* NiFeSeTe (P-6m2, No. 187), superlattice period 2 + 2: PET-OMat-S (machine-learned potential) G_Hill 16.81 GPa, polycrystalline Young's modulus (Hill) 46.84 GPa, C11 103.3 GPa, C12 63.86 GPa, C13 56.08 GPa, C33 100.7 GPa
* WFe (Pm-3m, No. 221), superlattice period 1 + 1: EAM (force field) G_Hill 110.5 GPa, polycrystalline Young's modulus (Hill) 292.6 GPa, ν_VRH 0.324
* gallium antimonide (GaSb): PBE G_Hill 28.65 GPa, polycrystalline Young's modulus (Hill) 70.84 GPa, C11 71.93 GPa, C12 31.15 GPa, C44 35.99 GPa, ν_VRH 0.236; vs experiment: shear modulus = 34.2 GPa (isotropic average of measured elastic constants), Young's modulus = 88 GPa (zincblende, isotropic polycrystal average), C11 = 90.89 GPa (zinc blende), C12 = 40.4 GPa (single crystal, 298 K, adiabatic), C44 = 43.25 GPa (zincblende, single crystal, 298 K), Poisson's ratio = 0.3 (sphalerite)
* BAlSbAs (Pm), 1 + 1 superlattice: PET-OMat-S (machine-learned potential) G_Hill 33.19 GPa, polycrystalline Young's modulus (Hill) 85.62 GPa
* Cd₄K₃CsSb₄ (P2/m, No. 10): PET-MAD-S 1.6+D3(BJ) (machine-learned potential) G_Hill 18.34 GPa, polycrystalline Young's modulus (Hill) 44.20 GPa, highest zone-center phonon frequency of the computed cell 169.3 cm-1
* FeCrCN (P3m1, No. 156), superlattice period 1 + 1: PET-OMat-S (machine-learned potential) G_Hill 28.42 GPa, polycrystalline Young's modulus (Hill) 81.40 GPa, C11 275.1 GPa, C12 211.4 GPa, C13 154.4 GPa, C33 240.1 GPa
* wurtzite aluminum arsenide: PBEsol G_Hill 37.83 GPa, polycrystalline Young's modulus (Hill) 96.65 GPa, C11 128.2 GPa, C12 50.59 GPa, C13 36.76 GPa, C33 146.5 GPa; vs experiment: AlAs (F-43m): shear modulus = 42.4 GPa, Young's modulus = 116 GPa
* CaAlIn (Imma), 1 + 1 superlattice: PET-OMat-S (machine-learned potential) G_Hill 27.15 GPa, polycrystalline Young's modulus (Hill) 66.68 GPa, highest zone-center phonon frequency of the computed cell 273.8 cm-1, ν_VRH 0.228, polycrystalline longitudinal sound velocity 4.329 km s⁻¹, polycrystalline transverse sound velocity 2.569 km s⁻¹
* Cd₂ZnMgSe₄ (Pm, No. 6), superlattice period 1 + 1: MACE-MPA-0+D3(BJ) (machine-learned potential) G_Hill 15.01 GPa, polycrystalline Young's modulus (Hill) 40.87 GPa
* SiGe (Pmma), 2 + 2 superlattice: Tersoff (force field) G_Hill 55.81 GPa, polycrystalline Young's modulus (Hill) 137.7 GPa
* BeBr2 (Ibam): SevenNet-0+D3(BJ) (machine-learned potential) G_Hill 10.07 GPa, polycrystalline Young's modulus (Hill) 25.17 GPa, ν_VRH 0.250
* AlInNSb (P3m1, No. 156): MACE-MPA-0 (machine-learned potential) G_Hill 20.83 GPa, polycrystalline Young's modulus (Hill) 56.03 GPa, C11 75.37 GPa, C12 44.83 GPa, C13 48.50 GPa, C33 122.3 GPa
* La₂Te₂BrCl (P2₁/c, No. 14), superlattice period 2 + 2: MACE-MPA-0 (machine-learned potential) G_Hill 25.90 GPa, polycrystalline Young's modulus (Hill) 67.27 GPa, ν_VRH 0.299, polycrystalline longitudinal sound velocity 3.861 km s⁻¹, polycrystalline transverse sound velocity 2.069 km s⁻¹, θ_D from the mean sound velocity 222.2 K
* RuFeBi₂O₆ (R3, No. 146), superlattice period 1 + 1: MACE-MPA-0 (machine-learned potential) G_Hill 37.78 GPa, polycrystalline Young's modulus (Hill) 97.58 GPa, highest zone-center phonon frequency of the computed cell 392.6 cm-1, ν_VRH 0.292, polycrystalline longitudinal sound velocity 3.871 km s⁻¹, polycrystalline transverse sound velocity 2.100 km s⁻¹
* Sn₂Pb₂SeSTe₂ (Pm, No. 6), superlattice period 1 + 1: MACE-MPA-0 (machine-learned potential) G_Hill 14.27 GPa, polycrystalline Young's modulus (Hill) 36.69 GPa
* SnBiPt₂ (P-6m2, No. 187): PET-OMAD-S (machine-learned potential) G_Hill 37.38 GPa, polycrystalline Young's modulus (Hill) 101.7 GPa, C11 159.8 GPa, C12 102.8 GPa, C13 85.67 GPa, C33 230.1 GPa
* RhNiPt₃CoFe₂ (Pmm2, No. 25), superlattice period 1 + 1: SevenNet-0 (machine-learned potential) G_Hill 60.94 GPa, polycrystalline Young's modulus (Hill) 163.2 GPa, highest zone-center phonon frequency of the computed cell 204.2 cm-1
* wurtzite GaAs (P63mc): PBEsol G_Hill 41.01 GPa, polycrystalline Young's modulus (Hill) 103.1 GPa, C11 131.2 GPa, C12 47.18 GPa, C13 31.95 GPa, C33 152.3 GPa; vs experiment: GaAs (F-43m): Young's modulus = 117 GPa; GaAs (phase not stated): shear modulus = 46.6 GPa (isotropic average)
* ZrNbCN (P4/nmm), 2 + 2 superlattice: MACE-MPA-0 (machine-learned potential) G_Hill 149.9 GPa, polycrystalline Young's modulus (Hill) 383.3 GPa, C11 508.2 GPa, C12 243.2 GPa, C13 159.1 GPa, C33 472.9 GPa
* CdZnMg₄As₄ (P-4m2, No. 115), superlattice period 1 + 1: PET-OMat-S (machine-learned potential) G_Hill 28.84 GPa, polycrystalline Young's modulus (Hill) 74.14 GPa, C11 106.9 GPa, C12 30.79 GPa, C13 36.54 GPa, C33 96.62 GPa
* Ta₂AgKO₆ (P4/mmm, No. 123), superlattice period 1 + 1: MACE-MPA-0 (machine-learned potential) G_Hill 93.47 GPa, polycrystalline Young's modulus (Hill) 240.2 GPa, ν_VRH 0.285, polycrystalline longitudinal sound velocity 6.337 km s⁻¹, polycrystalline transverse sound velocity 3.474 km s⁻¹, θ_D from the mean sound velocity 490.8 K
* LaYBr3Cl3 (P-6), 1 + 1 superlattice: MACE-MPA-0 (machine-learned potential) G_Hill 14.36 GPa, polycrystalline Young's modulus (Hill) 36.34 GPa, C11 33.03 GPa, C12 11.91 GPa, C13 30.97 GPa, C33 70.32 GPa
* Pb₂GeSi (P-4m2, No. 115): SevenNet-0 (machine-learned potential) G_Hill 8.78 GPa, polycrystalline Young's modulus (Hill) 24.67 GPa, C11 56.08 GPa, C12 35.61 GPa, C13 37.06 GPa, C33 54.19 GPa
* BiNb₃TaAsP₂ (Pmm2, No. 25), superlattice period 1 + 1: PET-OMAD-S (machine-learned potential) G_Hill 62.98 GPa, polycrystalline Young's modulus (Hill) 166.9 GPa, highest zone-center phonon frequency of the computed cell 361.9 cm-1, ν_VRH 0.325, polycrystalline longitudinal sound velocity 5.073 km s⁻¹, polycrystalline transverse sound velocity 2.583 km s⁻¹